formula & symmetry & system & theory & remark & atomic volume [A^3/atom] & lab value \\
\hline
NbMo & Cmmm & -2% biaxial strain in the (001) plane & LDA & - & 15.7 & - \\
BiI & Fm-3m & - & LDA & - & 35.9 & BiI (C2/m): volume 39.78 Å³/atom (diffraction) \\
ordered CoNiSi0.5Ge0.5 & #187 & under 4 GPa & PET-OMat-S (machine-learned potential) & - & 11.0 & - \\
ordered In0.5Ga0.5As0.5Sb0.5 & #160 & - & PET-OMAD-S (machine-learned potential) & - & 28.6 & - \\
I-AuBr & - & biaxial ε_∥ = +2%, (110) plane & PBE+D3(BJ) & - & 28.2 & unstrained AuBr (I41/amd): volume 27.85 Å³/atom (diffraction) \\
half-Heusler HfNiPb & - & - & PET-OMat-S (machine-learned potential) & - & 19.9 & - \\
half-Heusler ZrPdSn & - & - & r2SCAN & doubtful: the cell isn't fully relaxed & 21.4 & volume 21.05 Å³/atom (diffraction) \\
CrRuO3 & #161 & - & vdW-DF-cx & not the ground state & 9.8 & - \\
CSi3 & #115 & - & LDA & - & 14.3 & - \\
Ta5NbN6 & #8 & -2% axial strain in the [010] direction & PET-OMat-S (machine-learned potential) & - & 11.5 & - \\
NaNbO3 & #160 & biaxial ε_∥ = +0.75%, (0001) plane & PBE & - & 12.9 & unstrained NaNbO3 (Pbcm): volume 11.88 Å³/atom (diffraction) \\
CoRu3GeSi3 & Pm & - & PBEsol & - & 13.2 & - \\
ordered Mg0.5Cd0.5SnO3 & #146 & biaxial ε_∥ = +1%, (0001) plane & PBE & - & 12.7 & - \\
ordered CdSe0.5Te0.5 & #156 & -3% axial strain in the [1-100] direction & bond-order (force field) & - & 30.3 & - \\
ordered PbS0.5Se0.5 & #129 & -0.8% axial strain in the [001] direction & CHGNet 0.3.0 (machine-learned potential) & - & 28.8 & - \\
ordered Mg0.5Zn0.5SnO3 & #6 & +1.5% axial strain in the [010] direction & PET-OMAD-S (machine-learned potential) & - & 11.8 & - \\
MnZnS2 & #187 & - & PBEsol & - & 19.4 & - \\
NaVO2 & #12 & - & PBE & - & 10.4 & - \\
Ba2HfZrO6 & Fm-3m & at 3 GPa & r2SCAN & - & 14.4 & - \\
Cs2YAsSe & #187 & - & LDA & - & 39.4 & - \\
Cu2ScGaO4 & #44 & - & r2SCAN & - & 11.9 & - \\
Ti2CoNiSi2 & #38 & biaxial ε_∥ = -3%, (010) plane & MACE-MPA-0 (machine-learned potential) & - & 12.7 & - \\
WO3 & P4/nmm & +0.75% uniaxial strain along [001] & PW91 & - & 14.4 & unstrained WO3 (P4/nmm): volume 13.83 Å³/atom (diffraction) \\
hexagonal WSi2 & P6222 & - & optB88-vdW & - & 13.8 & WSi2 (I4/mmm): volume 13.48 Å³/atom (diffraction) \\